Computed values

Task: estimate the r²SCAN result for trigonal Ba4Nb2O9 (P-3m1).
Answer: Pugh's ratio B/G 1.83, speed of sound (longitudinal) 5.06 km s⁻¹, vt 2.85 km s⁻¹, Debye sound velocity vD 3.17 km s⁻¹, θD 367 K and κL,min 0.91 W/m·K

Task: estimate the r²SCAN result for orthorhombic Zr2AsPS2 (Imm2) (remark: metallic, and in good metals electrons carry most of the heat).
Answer: Pugh's ratio B/G 1.54, speed of sound (longitudinal) 6.39 km s⁻¹, vt 3.77 km s⁻¹, Debye sound velocity vD 4.17 km s⁻¹, θD 468 K and κL,min 1.1 W/m·K

Task: estimate the r2SCAN+rVV10 result for Cs2Pd3S4 (Fmmm).
Answer: Pugh's ratio B/G 2.21, speed of sound (longitudinal) 3.06 km s⁻¹, vt 1.62 km s⁻¹, Debye sound velocity vD 1.81 km s⁻¹, θD 182 K and κL,min 0.40 W/m·K

Task: estimate the r²SCAN result for MgAuZn4 (F-43m) (remark: metallic, and in good metals electrons carry most of the heat).
Answer: Pugh's ratio B/G 3.73, speed of sound (longitudinal) 3.89 km s⁻¹, vt 1.73 km s⁻¹, Debye sound velocity vD 1.95 km s⁻¹, θD 235 K and κL,min 0.67 W/m·K

Q: What does r²SCAN give for NASICON-type MgTi4(PO4)6?
A: The Pugh's ratio B/G is 1.85, the speed of sound (longitudinal) is 8.06 km s⁻¹, the vt is 4.52 km s⁻¹, the Debye sound velocity vD is 5.03 km s⁻¹, the θD is 645 K and the κL,min is 1.8 W/m·K.

Q: What does r²SCAN give for orthorhombic SrRu2GeN (Cmcm) (remark: metallic, and in good metals electrons carry most of the heat)?
A: The Pugh's ratio B/G is 2.32, the speed of sound (longitudinal) is 5.52 km s⁻¹, the vt is 2.89 km s⁻¹, the Debye sound velocity vD is 3.23 km s⁻¹, the θD is 379 K and the κL,min is 0.98 W/m·K.

Task: estimate the r²SCAN result for monoclinic La8IrAl2 (C2/m) (remark: metallic, and in good metals electrons carry most of the heat).
Answer: Pugh's ratio B/G 2.72, speed of sound (longitudinal) 3.08 km s⁻¹, vt 1.53 km s⁻¹, Debye sound velocity vD 1.72 km s⁻¹, θD 163 K and κL,min 0.35 W/m·K

Q: What does r2SCAN+rVV10 give for orthorhombic CsZnAlAs2 (Cmme)?
A: The Pugh's ratio B/G is 1.77, the speed of sound (longitudinal) is 3.13 km s⁻¹, the vt is 1.78 km s⁻¹, the Debye sound velocity vD is 1.98 km s⁻¹, the θD is 194 K and the κL,min is 0.40 W/m·K.

Task: estimate the r²SCAN result for tetragonal Ca5Al2Sb (I4/mcm) (remark: metallic, and in good metals electrons carry most of the heat).
Answer: Pugh's ratio B/G 1.63, speed of sound (longitudinal) 4.83 km s⁻¹, vt 2.81 km s⁻¹, Debye sound velocity vD 3.11 km s⁻¹, θD 296 K and κL,min 0.59 W/m·K

Task: estimate the r²SCAN result for LaZrS3 (Cmcm) (remark: metallic, and in good metals electrons carry most of the heat).
Answer: Pugh's ratio B/G 2.04, speed of sound (longitudinal) 5.57 km s⁻¹, vt 3.03 km s⁻¹, Debye sound velocity vD 3.38 km s⁻¹, θD 358 K and κL,min 0.82 W/m·K

Q: What does r2SCAN+rVV10 give for Y4AuTeSe2 (P2/m) (remark: metallic, and in good metals electrons carry most of the heat)?
A: The Pugh's ratio B/G is 2.06, the speed of sound (longitudinal) is 4.19 km s⁻¹, the vt is 2.27 km s⁻¹, the Debye sound velocity vD is 2.54 km s⁻¹, the θD is 256 K and the κL,min is 0.56 W/m·K.

Task: estimate the r²SCAN result for TiTa3B8 (P6/mmm) (remark: metallic, and in good metals electrons carry most of the heat).
Answer: Pugh's ratio B/G 1.30, speed of sound (longitudinal) 7.64 km s⁻¹, vt 4.70 km s⁻¹, Debye sound velocity vD 5.19 km s⁻¹, θD 744 K and κL,min 2.2 W/m·K

Task: estimate the r²SCAN result for tetragonal NiPt2Zn (P4/mmm) (remark: metallic, and in good metals electrons carry most of the heat).
Answer: Pugh's ratio B/G 2.72, speed of sound (longitudinal) 4.50 km s⁻¹, vt 2.24 km s⁻¹, Debye sound velocity vD 2.51 km s⁻¹, θD 313 K and κL,min 0.88 W/m·K

Task: estimate the r²SCAN result for orthorhombic CaPtAl4 (Cmcm) (remark: metallic, and in good metals electrons carry most of the heat).
Answer: Pugh's ratio B/G 1.62, speed of sound (longitudinal) 5.51 km s⁻¹, vt 3.21 km s⁻¹, Debye sound velocity vD 3.56 km s⁻¹, θD 400 K and κL,min 0.94 W/m·K

Q: What does r²SCAN give for Cu2InAlSeS3 (P1)?
A: The Pugh's ratio B/G is 2.52, the speed of sound (longitudinal) is 5.10 km s⁻¹, the vt is 2.60 km s⁻¹, the Debye sound velocity vD is 2.91 km s⁻¹, the θD is 317 K and the κL,min is 0.76 W/m·K.

Q: What does r²SCAN give for tetragonal Mg4AuSn3 (P4/mmm) (remark: metallic, and in good metals electrons carry most of the heat)?
A: The Pugh's ratio B/G is 4.59, the speed of sound (longitudinal) is 3.43 km s⁻¹, the vt is 1.41 km s⁻¹, the Debye sound velocity vD is 1.59 km s⁻¹, the θD is 169 K and the κL,min is 0.44 W/m·K.

Q: What does r²SCAN give for tetragonal CaCoN (P4_2/mmc)?
A: The Pugh's ratio B/G is 1.84, the speed of sound (longitudinal) is 6.70 km s⁻¹, the vt is 3.76 km s⁻¹, the Debye sound velocity vD is 4.18 km s⁻¹, the θD is 506 K and the κL,min is 1.3 W/m·K.

Task: estimate the r²SCAN result for AgZr2TeO8 (C2/m).
Answer: Pugh's ratio B/G 2.71, speed of sound (longitudinal) 6.85 km s⁻¹, vt 3.40 km s⁻¹, Debye sound velocity vD 3.82 km s⁻¹, θD 490 K and κL,min 1.4 W/m·K

Q: What does r2SCAN+U give for rhombohedral CoZrF6 (R-3)?
A: The Pugh's ratio B/G is 0.51, the speed of sound (longitudinal) is 3.27 km s⁻¹, the vt is 2.41 km s⁻¹, the Debye sound velocity vD is 2.59 km s⁻¹, the θD is 312 K and the κL,min is 0.74 W/m·K.

Task: estimate the r²SCAN result for monoclinic ordered AgTe0.5S1.5 (Cc).
Answer: Pugh's ratio B/G 2.54, speed of sound (longitudinal) 2.96 km s⁻¹, vt 1.50 km s⁻¹, Debye sound velocity vD 1.68 km s⁻¹, θD 175 K and κL,min 0.40 W/m·K

Task: estimate the r²SCAN result for hexagonal PtPb (P6_3/mmc) (remark: metallic, and in good metals electrons carry most of the heat).
Answer: Pugh's ratio B/G 3.18, speed of sound (longitudinal) 3.19 km s⁻¹, vt 1.50 km s⁻¹, Debye sound velocity vD 1.69 km s⁻¹, θD 179 K and κL,min 0.43 W/m·K

Q: What does r2SCAN+rVV10 give for orthorhombic AgInSe2?
A: The Pugh's ratio B/G is 4.28, the speed of sound (longitudinal) is 3.49 km s⁻¹, the vt is 1.47 km s⁻¹, the Debye sound velocity vD is 1.66 km s⁻¹, the θD is 164 K and the κL,min is 0.39 W/m·K.
Measurements on AgInSe2 (I-42d) find a mean speed of sound of 1.707 km/s (polycrystal). Measurements on AgInSe2 (chalcopyrite, I-42d) find a Debye temperature of 138 K (single crystal). Measurements on AgInSe2 (tetragonal chalcopyrite, I-42d) find a longitudinal speed of sound of 3.296 km/s (ceramic, ultrasonic resonance interference) and a transverse speed of sound of 1.515 km/s (ceramic, ultrasonic resonance interference).

Q: What does r²SCAN give for rhombohedral GaHf4S8 (R-3m) (remark: metallic, and in good metals electrons carry most of the heat)?
A: The Pugh's ratio B/G is 1.14, the speed of sound (longitudinal) is 3.25 km s⁻¹, the vt is 2.07 km s⁻¹, the Debye sound velocity vD is 2.27 km s⁻¹, the θD is 233 K and the κL,min is 0.49 W/m·K.

Q: What does r²SCAN give for La2MnZn3Ge4 (P-4m2) (remark: metallic, and in good metals electrons carry most of the heat)?
A: The Pugh's ratio B/G is 2.11, the speed of sound (longitudinal) is 4.29 km s⁻¹, the vt is 2.31 km s⁻¹, the Debye sound velocity vD is 2.58 km s⁻¹, the θD is 284 K and the κL,min is 0.68 W/m·K.